* rhombohedral Bi<sub>2</sub>Li<sub>3</sub>Rh<sub>2</sub> (space group #166): r²SCAN bulk modulus B 65 GPa
* CuAu-ordered CuInTe<sub>2</sub> (space group #115): r2SCAN+rVV10 bulk modulus B 52 GPa; vs experimental value: CuInTe2 (I-42d): bulk modulus 45 GPa (at room temperature)